According to DFT (r2SCAN), Zr2IrAl3 in R-3m has a bulk modulus B_0 of 155 GPa.

According to DFT (r2SCAN), MnCoPtGe in F4̄3m, cubic has a bulk modulus B_0 of 177 GPa.

At the DFT (r2SCAN) level, UReB₄ in Cmmm, orthorhombic shows a bulk modulus B_0 of 254 GPa.

At the DFT (r2SCAN) level, Lu₂MgZrN₄ in I4/mmm, tetragonal shows a bulk modulus B_0 of 191 GPa.

At the DFT (r2SCAN) level, MgIn2O4 in Imma shows a bulk modulus B_0 of 156 GPa.

At the DFT (r2SCAN) level, Ti2ReNi2Ga in Cmcm shows a bulk modulus B_0 of 194 GPa.

According to DFT (r2SCAN), Ta2Sb in P4/nmm has a bulk modulus B_0 of 59 GPa.

At the DFT (r2SCAN) level, Au₂Cd in Cmcm, orthorhombic shows a bulk modulus B_0 of 119 GPa.

According to DFT (r2SCAN), ordered PtGa₁.₅Al₀.₅ in Pn3̄m, cubic has a bulk modulus B_0 of 138 GPa.

At the DFT (r2SCAN) level, Hf₃ZrC₃N in R3m, rhombohedral shows a bulk modulus B_0 of 249 GPa.

At the r2SCAN+rVV10 level, LiBiTeSe in R3m shows a bulk modulus B_0 of 35 GPa.

According to r2SCAN+rVV10, Zr2TeS3 in P-3m1 has a bulk modulus B_0 of 32 GPa.

According to DFT (r2SCAN), Rb₄Nb₁₂O₁₉ in I4/mmm, tetragonal has a bulk modulus B_0 of 138 GPa.

According to DFT (r2SCAN), TlNb₃O₈ in Cmm2, orthorhombic has a bulk modulus B_0 of 144 GPa.

At the DFT (PBEsol) level, IrPd2BiSbTe in Pnma shows a bulk modulus B_0 of 125 GPa.

At the DFT (r2SCAN) level, RbGdTiO₄ in P4̄2₁m, tetragonal shows a bulk modulus B_0 of 84 GPa.

According to r2SCAN+U, Co₇AuAs₁₆O₄₈ in C2/m, monoclinic has a bulk modulus B_0 of 165 GPa.

According to DFT (r2SCAN), K₅NaIn₂NHS₅ in P1, triclinic has a bulk modulus B_0 of 21 GPa.

At the DFT (r2SCAN) level, matlockite-type BiOCl shows a bulk modulus B_0 of 46 GPa. When BiOCl (P4/nmm) is measured, the bulk modulus is 54 GPa (nanostructure, high-pressure X-ray diffraction).

At the DFT (r2SCAN) level, InHf₂GeTe₂ in P6₃/mmc, hexagonal shows a bulk modulus B_0 of 54 GPa.

According to DFT (r2SCAN), Y₄O₄TeF₂ in I4/mmm, tetragonal has a bulk modulus B_0 of 106 GPa.

At the r2SCAN+D4 level, W₃MoZn₄Al₈ in P2₁/m, monoclinic shows a bulk modulus B_0 of 162 GPa.

According to DFT (r2SCAN), Cs₂Au₃Si₄O₈ in P6/mmm, hexagonal has a bulk modulus B_0 of 37 GPa.

At the DFT (r2SCAN) level, BaTi₂As₂O in P4/mmm, tetragonal shows a bulk modulus B_0 of 81 GPa.